DFT results

NiPdSi₂ (010) surface [Pmn2₁, no. 31], thickness t = 16.1 Å | WC | density of states within about 0.2 eV of the Fermi level 0.395 states/eV per atom
Ga₂In₂Se₃Te [R3m, no. 160] | r²SCAN+D3(BJ) | calculated widest gap near the Fermi level 0.360 eV | calculated gap between filled and empty levels 0.360 eV
rocksalt CdO (110) surface, thickness t = 11.7 Å | DFT-PBEsol | mean distance to the nearest neighbour 2.288 Å | distance between the film's outermost nuclei 9.773 Å | shortest distance between two atoms 2.244 Å
GeCrTe₃, free-standing 2D crystal | MS2 | electron affinity 4.7 eV
Sn₂Mn (101) surface [I4/mcm, no. 140], thickness t = 4.1 Å | DFT-PBE | density of states within about 0.2 eV of the Fermi level 0.701 states/eV per atom | spin polarisation near the Fermi level -26.69 % | largest spin moment on one atom 3.441 μB
Si₂CGe [R3m, no. 160], neutral vacant C site, periodic cell with 28 atoms | DFT-PBE | mean outward shift of the defect site's first shell of neighbours -0.239 Å | largest shift of a host atom 1.449 Å
AlGaIn₂Sb₃As [Pmm2, no. 25] | DFT (LDA) | shear modulus (Hill average) 26.34 GPa | Young's modulus (Hill average) 67.79 GPa | highest zone-centre vibration of the computed cell 308.1 cm⁻¹ | energy of mixing from In2GaAlSb4 and In2GaAlAs4 in the Pmm2 structure 24.43 meV/atom | Poisson's ratio (Hill average) 0.287 | Vickers hardness (empirical estimate) 3.977 GPa
GeSi₄C [P3m1, no. 156], neutral vacant Ge site, 24-atom host supercell, chemical potentials taken from the elemental phases | MACE-MPA-0 (machine-learned potential) | defect formation energy 2.9 eV
9R Li [R-3m] | vdW-DF-cx | volume 21 Å³ per atom [observed: volume 21.06 Å³/atom (20 K, diffraction)]
Cd₄Te₃Se [P-43m, no. 215] | DFT-PBE | lattice constant a 6.515 Å
D03 GaFe₃ | DFT (LDA) | density of states within about 0.2 eV of the Fermi level 0.900 states/eV per atom | mean Fermi velocity 2.303 10⁵ m/s | spin polarisation near the Fermi level -29.19 % | largest spin moment on one atom 2.313 μB [observed: ordered moment 2.18 μB (for Fe, 298 K, site D)]
ZnSe, thin (110)-oriented layer, thickness ≈ 8 Å, Te substituted for the outermost Se | PBEsol+D3(BJ) | calculated smallest direct gap 1.643 eV
AlNb₆Sb [Pm-3, no. 200] | DFT-PBEsol | lattice constant a 5.192 Å
B3 AlSb (110) surface, thickness t = 4.4 Å | HSE06@PBE | calculated band gap 2.0 eV [observed: bulk AlSb (F-43m): band gap 1.65 eV (300 K)]
MoTi₄N₅ (100) surface [C2/m, no. 12], thickness t = 8.6 Å | DFT-PBEsol | calculated band gap 0.0 eV
tetragonal BaO₂ (001) surface, thickness t = 10.4 Å | DFT (LDA) | electron affinity 2.5 eV
RhNiAs [P4/nmm], (100) surface, 8.9 Å film | DFT (r2SCAN) | density of states within about 0.2 eV of the Fermi level 0.506 states/eV per atom
hexagonal close-packed Zr (11-20) surface, thickness t = 9.7 Å | DFT (r2SCAN) | work function 3.1 eV [observed: Zr (P63/mmc): work function 4.05 eV (thermionic)]
corundum-type In2O3 [R-3c], (0001) surface, 9.7 Å film | DFT-PBE | electron affinity 5.2 eV [observed: In2O3 (Ia-3): electron affinity 4.5 eV]
WTa, thin (010)-oriented layer, approximately 9 Å thick, {110} in cubic notation | PW91 | calculated band gap 0.0 eV
CuAgS [Cmcm, no. 63], Mn atom occupying a Cu lattice site, +1.5% biaxial strain in the (001) plane, 1/8 doping | DFT-PBE | lattice constant a 4.033 Å | lattice constant b 6.940 Å | lattice constant c 8.548 Å | mean distance from the doped site to its 3 nearest neighbours 2.368 Å | change in volume per atom 2.323 %
ZnCdTe₂ (11-20) surface [P3m1, no. 156], thickness t = 9.0 Å | DFT-PBE | mean distance to the nearest neighbour 2.676 Å | distance between the film's outermost nuclei 7.455 Å | shortest distance between two atoms 2.600 Å
NbTiSi₄ [F222, no. 22] | DFT-PBEsol | density of states within about 0.4 eV of the Fermi level 0.286 states/eV per atom
Ge₂BiSb₃Te₈ [Pm, no. 6] | rev-vdW-DF2 | volume 32 Å³ per atom
6H-ZnS (10-10) surface [P6₃mc, no. 186], thickness t = 7.8 Å | PBE0@PBE | ionization potential 6.3 eV [observed: ZnS (phase not stated): ionisation energy 7.6 eV]
GaPdLi₂ (110) surface [F-43m, no. 216], thickness t = 6.4 Å | DFT-PBEsol | work function 3.6 eV
2H-SnS₂, free-standing 2D crystal, layer count 4 | PBE+D3(BJ) | electron affinity 5.2 eV [observed: SnS2 (P-3m1): electron affinity 4.24 eV]
BiIn, thin (100)-oriented layer, thickness ≈ 12 Å, As substituted for the outermost Bi | DFT (LDA) | work function 4.4 eV
PtSnS₂Se₂ [P3m1, no. 156], Ga atom occupying a Sn lattice site, 1 of 4 replaced | DFT (LDA) (remark: doubtful) | net spin moment of the cell 0.004 μB | largest spin moment on one atom 0.000 μB
Mg2ZrO4 [I-42d], N substituting for O, 12.5% N | HSE06@PBE | calculated gap between filled and empty levels 2.553 eV | net spin moment of the cell 1 μB | largest spin moment on one atom 0.271 μB
Zn₃CdS₂Se₂ [Cm, no. 8], neutral Se self-interstitial, biaxial ε∥ = +2.4%, (11-20) plane in the ordered lattice's basis, cell size 32 atoms | PBEsol+D3(BJ) | calculated widest gap near the Fermi level 0.904 eV | calculated gap between filled and empty levels 0.904 eV
Al₃B₅N₈ [Cm, no. 8], S atom occupying a N lattice site (site 4 of 6), 1 of 16 replaced | DFT (LDA) | net spin moment of the cell 0.940 μB | largest spin moment on one atom 0.441 μB